Computed values

According to r2SCAN+U, PbFe2(AsO4)2(OH)2 (Cc) has a mean atomic volume of 11.6 Å³/atom. Measurements on PbFe2(AsO4)2(OH)2 (C2/m) find a volume of 11.50 Å³/atom (diffraction).

At the DFT-r2SCAN level, a (102)-oriented Pr5Si3 surface (#140) shows a specific surface energy of 0.95 J/m².

At the a hybrid's calculation of manganese's light (HSE06 ΔSCF on r2SCAN+U's structure, scaled to measurement) level, C3CdKN3O3 (#62) shows a Mn²⁺ emission energy of 1.67 eV.

At the DFT-r2SCAN level, Ga5Pt3Sr2 (#72) shows a calculated E_g of 0.00 eV.

According to the study of a defect (r2SCAN, against HSE06's band edges), P_{i} in cubic pyrochlore calcium pyrotantalate has a formation energy of the defect with the Fermi level at mid-gap, under growth conditions that favour it of 3.72 eV and a midgap interstitial formation energy E_form relative to the elemental phase of 3.34 eV.

At the DFT-r2SCAN level, Ag3CsSe2 (#12) shows a calculated E_g of 0.52 eV.

At the DFT-r2SCAN level, LaO10Sr3V3 (#123) (remark: the magnetic order is undecided) shows a max. atomic moment of 1.10 μ_B, a saturation magnetization of 0.01 T, an abs(P(E_F)) of 6 % and an E(lowest non-FM order) − E(FM) of -18 meV per magnetic atom.

According to DFT-r2SCAN, Ge4Ni6Y (#166) (remark: the magnetic order is undecided) has a max. atomic moment of 0.20 μ_B, a saturation magnetization of 0.10 T, an abs(P(E_F)) of 8 % and an E(lowest non-FM order) − E(FM) of 2 meV per magnetic atom.

According to DFT-r2SCAN, AgGaS4Zn2 (#82) has an ionisation energy of a hydrogen-like donor of 35.6 meV, an a_B* of a hydrogen-like donor of 22.7 angstrom and a static relative permittivity ε_r screening a point charge of 8.9.

According to r2SCAN+rVV10, a (110)-oriented CGa3N3Si surface (#31) has a specific surface energy of 2.34 J/m².

At the DFT-r2SCAN level, ThTc2Si2 (I4/mmm) shows a ΔE_f of -0.69 eV/atom.

According to DFT-HSE06, germanium(II) sulfide (#63) has a calculated direct gap E_g^dir of 0.71 eV and a calculated electronic band gap E_g with SOC included of 0.60 eV. In experiments on GeS (Pnma), the smallest direct gap is 1.59 eV (single crystal, 295 K, photoreflectance) and the band gap is 1.6 eV.